| compound | symmetry | system | method | result | observed |
|---|---|---|---|---|---|
| rock-salt YP | Fm-3m | Zr substituting for Y, 12.5% Zr | DFT-r2SCAN | a 5.621 angstrom; mean dopant-site bond length (CN = 6) 2.739 angstrom; relative change in volume per atom -3.168 % | - |
| hexagonal ReB2 | - | - | DFT-PBEsol | a 2.895 angstrom; c-axis lattice parameter 7.464 angstrom | a = 2.899 Å (hexagonal ReB2, synchrotron powder XRD) |
| ordered W0.25Mo0.75Se0.25Te1.75 | P3m1, #156 | - | r2SCAN+rVV10 | a 3.509 angstrom; c-axis lattice parameter 28.14 angstrom | - |
| ordered Ga0.8Al0.2P | - | film, in (100) orientation,, about 9 Å thick ({310} on the underlying cubic axes) | DFT-PBE | a 5.505 angstrom; b-axis lattice constant 8.704 angstrom; mean nearest-neighbour (NN) spacing 2.383 angstrom; z_max − z_min of the atomic positions 8.985 angstrom | - |
| TiSnSe4 | - | two-dimensional (2D) nanosheet | DFT-PBEsol | a 3.580 angstrom; b-axis lattice constant 6.530 angstrom; z_max − z_min of the atomic positions 3.151 angstrom | - |
| AlPO4 | I-4, #82 | B substitutional on Al, 1 in 5 | DFT-PBEsol | a 4.875 angstrom; c-axis lattice parameter 7.234 angstrom; mean dopant-site bond length (CN = 4) 1.466 angstrom; relative change in volume per atom -9.174 % | - |
| TiMoS2Te2 | P-6m2, #187 | - | PBE+D3(BJ) | a 3.401 angstrom; c-axis lattice parameter 12.41 angstrom | - |
| rhombohedral BiFeO3 | R3c | Mn substituting for Fe, 1 in 6 | DFT-PBEsol | a 5.541 angstrom; c-axis lattice parameter 13.60 angstrom; mean dopant-site bond length (CN = 6) 1.959 angstrom; relative change in volume per atom -0.414 % | - |
| CoCu | P-6m2, #187 | - | DFT-PBEsol | a 2.460 angstrom; c-axis lattice parameter 4.170 angstrom; D_calc 9.310 g/cm^3; mean nearest-neighbour (NN) spacing 2.460 angstrom; smallest interatomic separation 2.460 angstrom | - |
| HfSn2S5Se | P3m1, #156 | Sb substitutional on Se, 1 in 4 | PBE+D3(BJ) | a 3.656 angstrom; c-axis lattice parameter 17.82 angstrom; mean dopant-site bond length (CN = 3) 2.969 angstrom; relative change in volume per atom 0.620 % | - |
| ordered GaP0.5Sb0.5 | R3m, #160 | Hg substitutional on Ga (next to 1 P and 3 Sb), 1 in 16 | DFT-PBEsol | a 4.081 angstrom; c-axis lattice parameter 40.60 angstrom; mean dopant-site bond length (CN = 4) 2.646 angstrom; relative change in volume per atom 0.770 % | - |
| ordered SnS0.75Se0.25 | Imm2, #44 | Sb substitutional on Sn (next to 5 S), 1 in 12 | rev-vdW-DF2 | a 4.133 angstrom; b-axis lattice constant 8.219 angstrom; c-axis lattice parameter 11.65 angstrom; mean dopant-site bond length (CN = 5) 2.757 angstrom; relative change in volume per atom -0.406 % | - |
| Pd2AuAg | P2/m, #10 | Zn substitutional on Pd (next to 2 Ag, 4 Au and 6 Pd), 1 in 16 | DFT-PBEsol | a 4.833 angstrom; b-axis lattice constant 2.805 angstrom; c-axis lattice parameter 4.869 angstrom; mean dopant-site bond length (CN = 12) 2.787 angstrom; relative change in volume per atom -0.207 % | - |
| SnTe2 | Pa-3, #205 | - | DFT-PBEsol | a 7.456 angstrom; D_calc 5.993 g/cm^3; mean nearest-neighbour (NN) spacing 2.902 angstrom; smallest interatomic separation 2.784 angstrom | - |
| Heusler MnCo2Si | Fm-3m, #225 | Fe substitutional on Co, 25% Fe | DFT (LDA) | a 5.501 angstrom; mean dopant-site bond length (CN = 8) 2.379 angstrom; relative change in volume per atom -0.663 % | - |
| hexagonal InGaO3 | - | Sn substitutional on In, 1 in 6 | DFT (LDA) | a 3.302 angstrom; c-axis lattice parameter 12.07 angstrom; mean dopant-site bond length (CN = 6) 2.106 angstrom; relative change in volume per atom 1.161 % | - |
| Mo7CrN8 | Cm | F substituting for N (site 5 of 6), 1 in 16 | DFT-PBE | a 9.962 angstrom; b-axis lattice constant 5.724 angstrom; c-axis lattice parameter 5.659 angstrom; mean dopant-site bond length (CN = 6) 2.366 angstrom; relative change in volume per atom 1.707 % | - |
| ordered Sn1.5Ge1.5N4 | Pm, #6 | - | DFT (LDA) | a 8.334 angstrom; b-axis lattice constant 3.228 angstrom; c-axis lattice parameter 8.391 angstrom | - |
| BaFe2Se3 | Cmcm | - | DFT (LDA) | a 8.828 angstrom; b-axis lattice constant 10.67 angstrom; c-axis lattice parameter 5.261 angstrom | - |
| InSi19C20 | R3m, #160 | - | DFT-PBE | a 6.230 angstrom; c-axis lattice parameter 38.41 angstrom | - |
| ordered In0.5Ga0.25Al0.25Sb | Pmm2, #25 | - | DFT-PBEsol | a 4.471 angstrom; b-axis lattice constant 8.951 angstrom; c-axis lattice parameter 6.330 angstrom; D_calc 5.332 g/cm^3; mean nearest-neighbour (NN) spacing 2.707 angstrom; average bond length from Sb to its 4 closest atoms 2.741 angstrom | - |
| ordered In0.5Al0.5P0.5As0.5 | Pmm2, #25 | - | DFT-PBE | a 4.108 angstrom; b-axis lattice constant 4.137 angstrom; c-axis lattice parameter 5.846 angstrom | - |
| Ti6GaBSb | P-6, #174 | - | DFT-PBE | a 7.003 angstrom; c-axis lattice parameter 3.412 angstrom | - |
| spinel MgRh2O4 | - | Au substitutional on Mg, 1 in 8 | DFT-PBE | a 8.663 angstrom; mean dopant-site bond length (CN = 4) 2.225 angstrom; relative change in volume per atom 1.339 % | - |
| TiMoSeTe3 | P3m1, #156 | - | rev-vdW-DF2 | a 3.536 angstrom; c-axis lattice parameter 13.71 angstrom | - |
| Ge4STe3 | Pm | under +4.5% of biaxial strain in the (010) plane ({11-20} on the underlying hexagonal axes) | rev-vdW-DF2 | a 4.498 angstrom; b-axis lattice constant 4.041 angstrom; c-axis lattice parameter 12.44 angstrom | - |
| ordered ScGa0.5Al0.5O3 | R3, #146 | Zr substitutional on Sc (site 2 of 2), 1 in 8 | DFT-PBEsol | a 5.114 angstrom; c-axis lattice parameter 13.81 angstrom; mean dopant-site bond length (CN = 6) 2.126 angstrom; relative change in volume per atom 0.971 % | - |
| ordered In0.25Ga0.75Se0.5S0.5 | P3m1, #156 | Ge substitutional on Ga (next to 1 In and 3 Se), 16.7% Ge | PBE+D3(BJ) | a 3.739 angstrom; c-axis lattice parameter 15.85 angstrom; mean dopant-site bond length (CN = 4) 2.694 angstrom; relative change in volume per atom -1.676 % | - |
| Cu5ZnS4Te2 | P3m1, #156 | - | PBE+D3(BJ) | a 3.789 angstrom; c-axis lattice parameter 18.66 angstrom | - |
| ordered Mg0.75Zn0.25O | P4/mmm, #123 | Ga substitutional on Zn, 1 in 4 | DFT-PBE | a 3.035 angstrom; c-axis lattice parameter 8.599 angstrom; mean dopant-site bond length (CN = 6) 2.102 angstrom; relative change in volume per atom 1.570 % | - |
| ordered PtS0.5Se0.5Te | P3m1, #156 | - | DFT-PBEsol | a 3.872 angstrom; c-axis lattice parameter 9.697 angstrom; D_calc 9.973 g/cm^3; mean nearest-neighbour (NN) spacing 2.566 angstrom; smallest interatomic separation 2.502 angstrom | - |
| CdHgSe2 | P3m1 | In substituting for Hg, 11.1% In | DFT-PBEsol | a 4.346 angstrom; c-axis lattice parameter 7.059 angstrom; mean dopant-site bond length (CN = 4) 2.635 angstrom; relative change in volume per atom 0.730 % | - |